Q: What does PBEsol give for a sheet of MoReS4 (-1.5% biaxial strain in its plane)?
A: The average nearest-neighbor distance ⟨dNN⟩ is 2.374 angstrom, the height difference Δz between the highest and lowest atoms is 3.340 angstrom, the minimum distance from S to its nearest neighbors is 2.361 angstrom and the longest S bond length in the first coordination shell is 2.430 angstrom.

Task: estimate the PBEsol result for IrCo₇ [No. 187] (+3% equibiaxial strain in (0001)) (remark: doubtful).
Answer: longest Ir bond length in the first coordination shell 2.606 angstrom

Experiment gives CuCr2S4 (Fd-3m) a volume of 16.86 Å³/atom (diffraction).
Task: estimate the MACE-MPA-0 (machine-learned potential) result for CuCr2S4 [C2/m] (remark: not the ground state).
Answer: average volume per atom 16.9 Å3/atom

Q: What does PBEsol give for W2MoSi6 [C222] (+3% biaxial strain in the (001) plane)?
A: The computed energy gap is 0.00 eV.

Experimentally, Y2O3 (Ia-3) has a band gap of 5.6 eV (approximate).
Task: estimate the mBJ result for yttrium oxide (Y₂O₃) [No. 167].
Answer: computed minimum vertical band gap 6.162 eV

Q: What does PBEsol give for YScAlN3 [P3m1] (remark: without LO-TO splitting)?
A: The maximum zone-center phonon frequency (no LO-TO splitting) is 660 cm^-1.

Task: estimate the r²SCAN result for Be₄Se₃S [No. 215].
Answer: calculated density 3.832 g/cm³, average nearest-neighbor distance ⟨dNN⟩ 2.176 angstrom, lattice parameter a 5.094 angstrom and average distance from the Be site to its 4 nearest neighbors 2.206 angstrom

Q: What does PBEsol give for Fe₃CoPt₄Ni₄ [No. 25] (uniaxial strain ε = +2% along [100])?
A: The DOS within ~0.4 eV of EF is 0.912 states/eV per atom, the DOS spin polarization near EF is -52.57 % and the maximum spin magnetic moment on a single atom is 3.065 Bohr magnetons.

Q: What does PBE give for Na₃Li₃P₂ [No. 156]?
A: The computed minimum vertical band gap is 1.107 eV.

Q: What does MACE-MPA-0 (machine-learned potential) give for Ta₂NbN₃ [No. 143]?
A: The enthalpy of formation is -1.02 eV per atom.

Task: estimate the PBEsol result for SnSi₇C₅Ge₃ [No. 6] (+0.75% equibiaxial strain in (010)).
Answer: longest Ge bond length in the first coordination shell 2.629 angstrom and perpendicular strain ε⊥ along the (010) normal -0.328 %

Q: What does PBE give for ZrGeSi4N8 [Pm] (-3.6% biaxial strain in the (001) plane, other dimensions held)?
A: The E(ε) − E(0) is 45.08 meV atom⁻¹ and the mean in-plane normal stress in the tension-positive convention is -17.49 GPa.

Measurements on PtSn2 (Fm-3m) find a volume of 22.19 Å³/atom (diffraction).
Task: estimate the MACE-MPA-0 (machine-learned potential) result for fluorite-type PtSn2 [Fm-3m].
Answer: average volume per atom 23.5 Å3/atom

Task: estimate the SevenNet-l3i5 (machine-learned potential) result for hexagonal molybdenum phosphide (+2% equibiaxial strain in (101̄0)).
Answer: lowest q = 0 optical phonon frequency ν_opt (minus sign if imaginary) 302.5 cm^-1

Measurements on LiNbO3 (R3c) find a smallest direct gap of 4.12 eV (optical absorption).
Task: estimate the HSE06 result for lithium niobate (LiNbO₃) [No. 99].
Answer: computed minimum vertical band gap 3.980 eV

Task: estimate the LDA result for zinc-blende SiGe.
Answer: average volume per atom 20.8 Å3/atom